BeCdZn2Te4 (R3m) by GGA-PBEsol => Debye temperature from elastic constants 217.4 K
CuAlO2 (Pna21) by GGA-PBEsol => Debye temperature from elastic constants 459.7 K
SrPd2As2 (Fmmm) by GGA-PBEsol => Debye temperature from elastic constants 272.2 K; vs measured: SrPd2As2 (ThCr2Si2-type, collapsed tetragonal, I4/mmm): Debye temperature = 298 K (single crystal, calorimetric, low-temperature heat capacity)
Tl2LiAgThO4 (Cm) by PBEsol0+SOC => Debye temperature from elastic constants 177.2 K
Rb2MgGeO4 (I-4) by optPBE-vdW => Debye temperature from elastic constants 321.3 K
PtSi3C3Sn (Pm) by GGA-PBEsol => Debye temperature from elastic constants 379.9 K
CsIrSe2 (P6_3/mmc) by SOGGA11 => Debye temperature from elastic constants 211.5 K
ordered Si0.5Ge0.5O2 (C222_1) by GGA-PBEsol => Debye temperature from elastic constants 406.7 K
HfTiWSi6 (P2) by GGA-PBEsol => Debye temperature from elastic constants 579.6 K
MoZnSb (I4mm) by GGA-PBEsol => Debye temperature from elastic constants 392.5 K
WIn2BiO8 (Cmmm) by GGA-PBEsol => Debye temperature from elastic constants 412.7 K
ordered Ge0.125Si0.875 (Cmm2) by GGA-PBEsol => Debye temperature from elastic constants 489.1 K
Zn4SSe2Te (Pmm2) by PET-OMAD-S (machine-learned potential) => Debye temperature from elastic constants 267.9 K
Cs2AuSb (Cmcm) by GGA-PBEsol => Debye temperature from elastic constants 87.78 K
Mg4SSe2Te (R3m) by GGA-PBEsol => Debye temperature from elastic constants 236.7 K
YNi2Zn (R-3m) by HSE06 hybrid DFT => Debye temperature from elastic constants 307.1 K
Sn2TiO4 (P-3m1) by GGA-PBEsol => Debye temperature from elastic constants 298.9 K
TiV2TaC4 (Pmm2) by GGA-PBEsol => Debye temperature from elastic constants 800.8 K
AlNbO4 (Pnc2) by GGA-PBEsol => Debye temperature from elastic constants 615.7 K
VZrCN (R3m) by HSE06 hybrid DFT => Debye temperature from elastic constants 796.0 K
Al3PN2 (P3m1) by GGA-PBEsol => Debye temperature from elastic constants 608.7 K
Y2ZnGa (P4/mmm) by GGA-PBEsol => Debye temperature from elastic constants 308.9 K
V6MoRh (Cmmm) by GGA-PBEsol => Debye temperature from elastic constants 448.2 K
HfSiC2 (P6_3mc) by r2SCAN meta-GGA => Debye temperature from elastic constants 421.9 K